Calculated properties

At the BEEF-vdW level, tetragonal Co5 Cu1 Ga4 (space group P4/mmm) shows a DOS near E_F (about ±0.2 eV) of 0.715 states/eV per atom, a spin polarization around the Fermi energy of -47.26 % and a highest spin magnetic moment among all atomic sites of 0.660 μB. At the r2SCAN meta-GGA level, the hexagonal Mn5 Ni1(10-10) surface (space group P-62m) (3.7 Å slab) shows a surface energy σ of 3.52 J/m². According to DFT (PBEsol), Ir2Ag3PtNi2Al8 (space group Amm2) has a ΔH_f of -0.52 eV/atom. At the HSE06 hybrid DFT level, the orthorhombic Ag2 Ba1 Te2(010) surface (space group Pnma) (9.2 Å slab) shows a conduction band minimum below the vacuum level of 2.81 eV. According to HSEsol, the rhombohedral Au1 Ni2 Sn4(11-20) surface (space group R-3m) (8.4 Å slab) (remark: doubtful: it includes the strain energy of another functional's geometry) has a surface energy σ of 1.08 J/m². According to optPBE-vdW, zirconium at the tantalum position (Zr_Ta) in orthorhombic Ge6 Nb2 Ta1 (space group C222) (substitution level 1/4) has a DOS near E_F (about ±0.4 eV) of 0.341 states/eV per atom. At the MACE-MPA-0 (machine-learned potential) level, LaPd4Sn2 (space group P42/mnm) shows a bulk modulus B_0 of 97 GPa. At the HSE06 hybrid DFT level, a neutral selenium interstitial (Se_i) in tetragonal Cu3 O2 Se2 Sr2 (space group I4/mmm) (calculated in a cell of 36 atoms) (remark: doubtful: a missing or small moment may come from starting with too little spin, or none) shows a DOS near E_F (about ±0.4 eV) of 0.225 states/eV per atom. At the HSE06 hybrid DFT level, a (100) film of Ca4GeS5 (about 9 Å thick (on the ordered crystal's own axes), with Zn for the outermost Ca) shows a calculated bandgap energy of 3.04 eV. According to DFT (PBEsol), monoclinic As1 Cu1 O4 (space group C2/c) has a bulk modulus B_0 of 29 GPa. At the DFT (PBEsol) level, tetragonal Cr1 Pd1 Pt2 (space group P4/mmm) shows a DOS near E_F (about ±0.4 eV) of 1.132 states/eV per atom, a spin polarization around the Fermi energy of 56.91 % and a highest spin magnetic moment among all atomic sites of 2.661 μB. At the BLYP level, cubic Hf1 Ni1 Rh1 Sn1 (space group F-43m) shows a DOS near E_F (about ±0.4 eV) of 0.677 states/eV per atom. At the HSE06 hybrid DFT level, Ni substituting for Mg in MgY2N (space group P63/mmc) (1 in 8) shows a DOS near E_F (about ±0.4 eV) of 0.666 states/eV per atom. At the BEEF-vdW level, tantalum at the yttrium position (Ta_Y) in CaC2-type yttrium dicarbide (substitution level 1/8) shows a DOS near E_F (about ±0.4 eV) of 0.274 states/eV per atom. At the DFT-LDA level, a 2D sheet of rhombohedral Ag2 Cl6 Te1 (space group R-3) (2L) shows a conduction band minimum below the vacuum level of 4.80 eV. At the r2SCAN+SOC level, the tetragonal S1 Sc1 Zr1(100) surface (space group P4/nmm) (5.4 Å slab) shows an E_vac − E_F of 3.33 eV. At the r2SCAN+D3(BJ) level, a 2D sheet of orthorhombic ordered W0.5Mo0.5S2 (space group Cmm2) (1 layer thick) shows a calculated min. direct gap of 1.852 eV. Experiment gives bulk W0.5Mo0.5S2 (alloy, P63/mmc) a smallest direct gap of 1.85 eV (photoluminescence). At the r2SCAN meta-GGA level, a neutral zirconium vacancy defect (v_Zr) (next to 4 Si and 3 Zn) in orthorhombic Si1 Zn1 Zr2 (space group Amm2) (calculated in a cell of 28 atoms) shows a mean radial shift ⟨Δr⟩ of the defect's first neighbours (negative if inward) of -0.018 Å and a greatest distance moved by any host atom of 0.052 Å. According to DFT (PBEsol), neutral hydrogen in an interstitial position (H_i) in tetragonal Cu9 Ga2 Zn1 (space group P4/mmm) (calculated in a cell of 48 atoms) has a DOS near E_F (about ±0.4 eV) of 0.280 states/eV per atom. At the rMS-RPBEl level, iodine at the selenium position (I_Se) (next to 3 Cu and 1 Hf) in triclinic Cu2 Hf1 Se2 Te1 (space group P-1) (substitution level 1/8) (remark: doubtful: it includes the strain energy of another functional's geometry) shows a substitution energy E_sub of 1.39 eV. At the HSE06 hybrid DFT level, a neutral Zr vacancy in MgZr2Pt2 (space group P4/mbm) (30-atom cell) shows a DOS near E_F (about ±0.4 eV) of 0.578 states/eV per atom. According to DFT (PBEsol), the rhombohedral As2 Ga4 In1 Sb3(11-20) surface (space group R3m) (6.4 Å slab) has a VBM depth below vacuum of 4.76 eV. According to r2SCAN meta-GGA, a 2D sheet of rhombohedral Cr1 S8 Sb3 (space group R-3m) (1 layer thick) has a magnetic moment per atom of 0.15 Bohr magnetons per atom. At the HSE06 hybrid DFT level, a neutral W-on-Se antisite (next to 2 Mo and 1 V) in WMo2VSe8 (space group Pmm2) (24-atom cell, from the pure elements) (remark: doubtful: it includes the strain energy of another functional's geometry) shows a defect formation enthalpy ΔH_f of 4.09 eV.